formula  space group  method  remark  highest phonon wavenumber at q = 0 (without LO–TO splitting) [1/cm]  experimental value
rock-salt niobium carbide  Fm-3m  r2SCAN meta-GGA  without LO-TO splitting  514  zone-centre TO phonon = 17 THz (zone-centre optical mode, TO and LO not distinguished)
gallium phosphide  -  PET-OMAD-S (machine-learned potential)  without LO-TO splitting  348  highest zone-centre phonon = 364.2 cm⁻¹ (far-infrared ellipsometry)
AgMo  P4/nmm  PET-OMat-S (machine-learned potential)  without LO-TO splitting  226  -
silicon  -  DFT (PBE)  without LO-TO splitting  503  highest zone-centre phonon = 520 cm⁻¹ (diamond cubic, single crystal, micro-Raman)